Simulation summary

WRu2O6 (P21/c)
functional: r²SCAN+U
cell volume per atom: 11.0 Å³/atom

VFeMgO4 (Imma)
functional: r²SCAN+U
cell volume per atom: 10.5 Å³/atom

AuYSrTe3 (Cmcm)
functional: r²SCAN+rVV10
cell volume per atom: 30.1 Å³/atom

InNiLa2O6 (P21/m)
functional: r²SCAN+U
cell volume per atom: 12.8 Å³/atom

YbSiBr6 (P-31m)
functional: r²SCAN+rVV10
cell volume per atom: 33.8 Å³/atom

Ti4YN5 (P3)
functional: r2SCAN meta-GGA
cell volume per atom: 10.8 Å³/atom

ZnSiBi2 (I-42d), non-spin-polarized
functional: r²SCAN+rVV10
cell volume per atom: 30.1 Å³/atom

ilmenite NbNaO3
functional: r2SCAN meta-GGA
cell volume per atom: 12.8 Å³/atom
observed: volume = 12.83 Å³/atom (diffraction)

HfAlC (P-1)
functional: r2SCAN meta-GGA
cell volume per atom: 13.7 Å³/atom

Ga8Si (Cmce)
functional: r2SCAN meta-GGA
cell volume per atom: 19.0 Å³/atom

V2HgO6 (Pbcn)
functional: r²SCAN+rVV10
cell volume per atom: 11.2 Å³/atom
observed: V2HgO6 (Pbca): volume = 11.81 Å³/atom (diffraction)

La3O4 (R-3m)
functional: r2SCAN meta-GGA
cell volume per atom: 18.7 Å³/atom

AlBa2Si2O7Cl (P4bm)
functional: HSE06 hybrid DFT
cell volume per atom: 14.7 Å³/atom

ThVN3 (Pm-3m)
functional: r2SCAN meta-GGA
cell volume per atom: 11.4 Å³/atom

Sr6Ge (Pm)
functional: r2SCAN meta-GGA
cell volume per atom: 46.9 Å³/atom

Sn2Co2BaN (I4/mmm)
functional: r2SCAN meta-GGA
cell volume per atom: 19.7 Å³/atom

NbInTe3 (P-1)
functional: r²SCAN+rVV10
cell volume per atom: 32.1 Å³/atom

Au4Cu3Ni2 (I4/mmm)
functional: r2SCAN meta-GGA
cell volume per atom: 14.0 Å³/atom

MnY3O6 (Cmc21)
functional: r²SCAN+U
cell volume per atom: 13.3 Å³/atom

Hf4PtSi5 (P21/m)
functional: r2SCAN meta-GGA
cell volume per atom: 16.6 Å³/atom

B2 MnZn (Pm-3m)
functional: r2SCAN meta-GGA
cell volume per atom: 14.1 Å³/atom
observed: volume = 14.47 Å³/atom (diffraction)

Sn2Ca (Cmcm)
functional: r²SCAN+rVV10
cell volume per atom: 27.1 Å³/atom

FeNi6O7 (R-3)
functional: r²SCAN+U
cell volume per atom: 9.3 Å³/atom

Sr2Bi3RuO12 (C2)
functional: r2SCAN meta-GGA
cell volume per atom: 15.5 Å³/atom